HSE run on CdZn3Sn4N8 (P-4m2) finished: calculated band gap with spin-orbit coupling = 0.91 eV
GGA-PBEsol run on LiNbO3-type FeScO3 finished: shear modulus = 71 GPa, Young's modulus = 189 GPa
r²SCAN run on Lu2ReRu3 (P6_3/mmc), interstitial helium (remark: in a cell of 12 atoms) finished: binding energy of one added He atom = -3.11 eV, volume that one added He atom takes up = 5.6 Å³
r²SCAN run on SmRuGe (I4/mmm) finished: volume = 20.7 Å³/atom [measured: SmRuGe (Pnma): volume = 19.11 Å³/atom (diffraction)]
r²SCAN run on Hf12Os9Au5 (Cmmm) finished: volume = 17.5 Å³/atom
r²SCAN run on TlTiTaO5 (Pnma) finished: volume = 14.5 Å³/atom
r²SCAN+rVV10 run on Be7O6S (P63) finished: formation energy = -2.61 eV/atom
r²SCAN+rVV10 run on PdPtIn2 (Fm-3m) finished: density = 12.74 g/cm³, energy above competing phases = 37 meV/atom, cohesive energy = 4.52 eV/atom, states at Fermi level = 0.30 per eV per atom
r²SCAN+rVV10 run on Ca8O7(O2) (Immm), (013) surface finished: surface energy = 1.33 J/m2
r²SCAN+rVV10 run on CsRb(SH)(SeH) (Pm), (011) surface finished: surface energy = 0.14 J/m2
GGA-PBEsol run on RbCuTe (P2_13) finished: calculated band gap = 1.07 eV
r²SCAN+rVV10 run on Mg10ZnO10(OH)F (R3m) (remark: or more) finished: electron mass in the heaviest direction = 50 mₑ, hole mass in the heaviest direction = 50 mₑ
r²SCAN+rVV10 run on HgSn(BO3)2 (R-3) finished: density = 6.64 g/cm³, energy above competing phases = 1 meV/atom, cohesive energy = 5.38 eV/atom
r²SCAN+U run on CrNbMo2O10 (Pmn2_1) finished: calculated least direct gap = 2.62 eV, calculated band gap with spin-orbit coupling = 2.60 eV
r²SCAN+rVV10 run on Bi7MoO8(NO3)8 (Cm) finished: largest atomic moment = 1.64 μB, magnetisation = 0.06 T
r²SCAN+rVV10 run on Tm4Y3P3S6 (P31m) finished: bulk modulus = 67 GPa
r²SCAN run on Ta4VW2SnS2 (P4/mmm) finished: volume = 18.4 Å³/atom
r²SCAN+rVV10 run on CaSb2Te4 (R-3m) finished: volume = 33.0 Å³/atom
HSE run on RbGaO2 (I-42d) finished: formation energy = -1.86 eV/atom
the study of a defect (r²SCAN+rVV10, against HSE06's band edges) run on (COS)(CO2)7 (P2_1), nitrogen on the oxygen site finished: defect's formation energy in mid-gap, under the growth that favours it = 3.06 eV
r²SCAN run on HfB4O8 (101) (C2/c) finished: surface energy = 0.89 J/m2
r²SCAN+rVV10 run on CaPtTeO6 (P312) finished: volume = 12.9 Å³/atom
r²SCAN+D4 run on V6WSe11S3 (R3) finished: volume = 20.1 Å³/atom
r²SCAN run on BaAg2GeS4 (I222) finished: volume = 23.9 Å³/atom [measured: BaAg2GeS4 (I-42m): volume = 23.36 Å³/atom (diffraction)]